Simulation summary

[MN15] tetragonal BiOBr: calculated band gap = 4.7 eV; vs measured: band gap = 2.75 eV
[r²SCAN] tetragonal CsK2InBr4 (No. 139): calculated band gap = 2.9 eV
[vdW-DF-cx] monoclinic Lu2NiZnO6 (No. 12): calculated band gap = 1.0 eV
[evGW0@r2SCAN] rhombohedral KInI3 (No. 146): calculated band gap = 2.3 eV
[r²SCAN] TiRuRhAl (F-43m) (remark: doubtful: the gap is so narrow that the bands may be crossed or inverted): calculated band gap = 0.1 eV
[r²SCAN] HgB2GeO6 (R-3): calculated band gap = 2.7 eV
[r²SCAN] Chevrel-phase Mo3Te4, +2% axial strain along [0001] at fixed cross-section: calculated band gap = 0.0 eV; vs measured: unstrained Mo3Te4 (hR15, R-3): band gap = 0 eV (a metal, no gap)
[HSE06] Ga4NP2As (Cm), +1.5% uniaxial strain along [001]: calculated band gap = 0.3 eV
[HSE06] trigonal Rh5PtNi4 (No. 156), -3.6% axial strain along [0001] at fixed cross-section: calculated band gap = 0.0 eV
[GW (G0W0@r2SCAN)] monoclinic ordered Mg2TeI1.5Br0.5 (No. 8): calculated band gap = 2.9 eV
[TM] tetragonal BaAu2AlSn (No. 129): calculated band gap = 0.0 eV
[HSE06] tetragonal NiCuAl2 (No. 123), +1% (001) biaxial strain: calculated band gap = 0.0 eV
[r2SCAN+D4+SOC] monoclinic C6Br6 (No. 14), at the lattice parameters of C6I6: calculated band gap = 2.9 eV
[rSCAN] C40 CrSi2 (P6222), +0.5% uniaxial strain along [0001]: calculated band gap = 0.5 eV; vs measured: unstrained CrSi2 (hexagonal C40, P6222): band gap = 0.4 eV (quoted from earlier experiments)
[HSEsol] orthorhombic ordered Ta0.25Nb0.75O2F (No. 25): calculated band gap = 3.4 eV
[r2SCAN+SOC] trigonal NaCrSe2 (No. 164), under an applied pressure of 3 GPa: calculated band gap = 1.0 eV
[HSE06] La2YScO6 (P21/c), -0.8% biaxial strain in the (001) plane: calculated band gap = 6.2 eV
[PBEsol] orthorhombic Mg2Al (No. 62): calculated band gap = 0.0 eV
[PBEsol] Hf3NbO8 (Cmmm), +1% uniaxial strain along [001] (remark: doubtful: a missing or small moment may come from starting with too little spin, or none): calculated band gap = 0.0 eV
[r2SCAN0] CdZn5SSe5 (P3m1), -2.4% uniaxial strain along [11-20]: calculated band gap = 3.2 eV
[AM05] tetragonal Ti3Pd5 (No. 123), -2.4% [100] uniaxial strain: calculated band gap = 0.0 eV
[PBEsol+D3(BJ)] triclinic C42F28 (No. 2): calculated band gap = 1.4 eV
[LDA] CO2 (P42/mnm), started as P42/mnm: calculated band gap = 6.3 eV
[HSE06] monoclinic Mg2AgGaTe3Se (No. 8): calculated band gap = 2.2 eV